Calculated properties

We ran PET-MAD-S 1.6 (machine-learned potential) on orthorhombic Ag4Au2TaNbSe4S4 (Pmm2) and found that its volume is 28.2 Å³/atom. We ran r2SCAN+D3(BJ) on monoclinic HfTeSe (C2/m) (biaxially strained by -1.5% in the (100) plane) and found that its volume is 27.6 Å³/atom. In experiments on ScB2 (P6/mmm), the volume is 10.08 Å³/atom (diffraction). When AlB2-type ScB2 (P6/mmm) is calculated with LDA, the volume is 9.6 Å³/atom. We ran AM05 on Ba2Sr2Ag (P4/mmm) and found that its volume is 47.7 Å³/atom. We ran SG4 on tetragonal InB4N5 (I-4m2) and found that its volume is 7.3 Å³/atom. We ran HISS+SOC on monoclinic Na3Mg2BiO6 (C2/m) and found that its volume is 11.3 Å³/atom. When rhombohedral Cs4BeBi2 (R-3m) is calculated with r2SCAN, the volume is 53.1 Å³/atom. When tetragonal ZnSnP2 (P-4m2) (under 2 GPa pressure) is calculated with PBEsol, the volume is 21.7 Å³/atom. We ran AM05 on hexagonal WV3C4 (P-6m2) and found that its volume is 9.3 Å³/atom. We ran r2SCAN on rhombohedral ZnAlSbTe (R3m) and found that its volume is 29.1 Å³/atom. When rhombohedral Li7TaO6 (R3) (biaxially strained by -2.25% in the (11-20) plane) is calculated with r2SCAN, the volume is 8.9 Å³/atom. We ran PBEsol on K2SCl4I2 (I4/m) and found that its volume is 29.7 Å³/atom. In experiments on GaN (P63mc), the volume is 11.52 Å³/atom (diffraction). We ran HISS on rock-salt GaN (Fm-3m) and found that its volume is 9.1 Å³/atom. In experiments on TiS2 (C2/m), the volume is 39.12 Å³/atom (diffraction). We ran LDA on tetragonal TiS2 (P4_2/mnm) and found that its volume is 18.4 Å³/atom. When cubic MgHf3C4 (Pm-3m) is calculated with r2SCAN, the volume is 12.4 Å³/atom. When hexagonal YTi3 (P6_3/mmc) is calculated with PBEsol, the volume is 19.9 Å³/atom. When YInSTe (R3m) is calculated with HSE06, the volume is 30.8 Å³/atom. When rhombohedral CaMnC2O6 (R-3) is calculated with PBEsol, the volume is 11.0 Å³/atom. We ran LDA on orthorhombic Ge3Si3C2 (Pmm2) (under 6 GPa pressure) and found that its volume is 14.8 Å³/atom. We ran SCAN on cubic LaSn3P4 (Pm-3m) and found that its volume is 23.6 Å³/atom. When monoclinic Pt2Se3S (P2/m) is calculated with r2SCAN+D3(BJ), the volume is 21.0 Å³/atom. When cubic MgHfPtZn (F-43m) (biaxially strained by +1.5% in the (001) plane) is calculated with PBEsol, the volume is 16.8 Å³/atom. We ran LDA on monoclinic Ge5Si3 (Cm) (biaxially strained by +1% in the (010) plane) and found that its volume is 21.8 Å³/atom. When monoclinic Ge6S3Se2Te (C2/m) is calculated with r2SCAN, the volume is 22.8 Å³/atom.